Simulation summary

Formula; Space group; Case; Theory; Remark; Result; measured
Ni3S4; Fd-3m; -; vdW-DF3-opt2; -; net spin moment 0.0 μ_B/atom; -
rhombohedral Na3Sn2ClF6; R-3c, #167; -; revPBE; -; formation energy -2.3 eV/atom; -
cubic Nb3Sn; -; -; r2SCANh; -; lattice parameter along the a axis 5.293 Å; a = 5.287 Å (explosively synthesised, disordered, traces of unreacted elements)
orthorhombic ThSi; Pnma, #62; -; LDA; -; formation energy -0.7 eV/atom; formation enthalpy = -30.6 kcal/mol (298 K)
beta-PbF2; -; -; BEEF-vdW; -; "polycrystalline shear modulus G 21.8 GPa; isotropic Young's modulus 58.5 GPa; effective isotropic Poisson ratio 0.339; C11 96.3 GPa; C12 42.8 GPa; C13 42.8 GPa"; shear modulus = 22.43 GPa (fluorite, 298 K, Hill average of single-crystal elastic constants, resonance), Young's modulus = 60.6 GPa (β), Poisson's ratio = 0.334 (fluorite, single crystal, 298 K, Hill average of single-crystal constants, resonance), C11 = 88.8 GPa (cubic, single crystal, 300 K), C12 = 47.2 GPa (fluorite, single crystal)
triclinic Fe2B2O5; P-1, #2; -; revTPSS; in its own antiferromagnetic order; net spin moment 0.0 μ_B/atom; -
half-Heusler MnIrSn; -; -; BEEF-vdW; -; volume 20 A^3/atom; volume = 19.69 Å³/atom (diffraction)
zircon-type YVO4; -; on the r2SCAN structure; CAM-B3LYP; -; computed smallest direct gap 7.63 eV; band gap = 3.8 eV
monoclinic BiVO2(SeO3)2; P21/c, #14; -; PBEsol; -; volume 14 A^3/atom; volume = 13.71 Å³/atom (293 K, diffraction)
scheelite SrWO4; -; -; rev-vdW-DF2; -; formation energy -2.8 eV/atom; formation enthalpy = -1639 kJ/mol (298 K, Barin's thermochemical tables)
monoclinic K3GdF6; P21/c, #14; -; r2SCAN+D4; the highest polar mode's; zone-center TO phonon frequency 380 cm^-1; -
SnP2S6; R3; on the r2SCAN+rVV10 structure; G₀W₀@PBE; -; computed smallest direct gap 2.47 eV; -
tetragonal ZrO2; -; -; B3LYP; -; electronic dielectric constant 4.73; electronic permittivity = 4.9 (tetragonal, orientation average)
orthorhombic CsYCdSe3; Cmcm, #63; -; rVV10; -; formation energy -1.4 eV/atom; -
tetragonal BaNd2ZnO5; I4/mcm, #140; -; PBEsol; of the electrons alone, at long wavelengths; "n 2.21; refractive index anisotropy (Δn) 0.0221"; -
rock-salt MnO; Fm-3m, #225; -; r2SCAN+rVV10; -; zone-center TO phonon frequency 245 cm^-1; zone-centre TO phonon = 262 cm⁻¹ (infrared reflectivity oscillator fit)